Calculated properties

At the HSE06@PBE level, GeO₂Zn in No. 36 shows a calculated smallest direct gap of 3.099 eV. At the DFT (r2SCAN) level, Ba₂O₆PbTi in No. 123 shows a calculated smallest direct gap of 1.562 eV. At the HSEsol level, As₂Ga₃P in No. 156 shows a calculated smallest direct gap of 1.662 eV. At the hybrid DFT (HSE06) level, Ga₂InLuO₆ in No. 8 shows a calculated smallest direct gap of 3.491 eV. According to HSE06@PBE, S₂SeZn₃ in No. 156 (+1.2% biaxial strain in the (11-20) plane) has a calculated smallest direct gap of 2.277 eV. According to GLLB-SC, BLiO₂ in No. 122 has a calculated smallest direct gap of 12.17 eV. Measurements on BLiO2 (P21/c) find an optical gap of 7.56 eV (vacuum-UV transmission cutoff). At the HSE06@PBE level, O₅Ta₂ in No. 65 (+2% uniaxial strain along [010]) shows a calculated smallest direct gap of 4.611 eV. Experiment gives unstrained O5Ta2 (Amm2) a band gap of 4.0 eV (powder, diffuse reflectance). According to PBE0@PBE, GeO₄Si in No. 9 (-1.6% biaxial strain in the (001) plane) has a calculated smallest direct gap of 6.870 eV.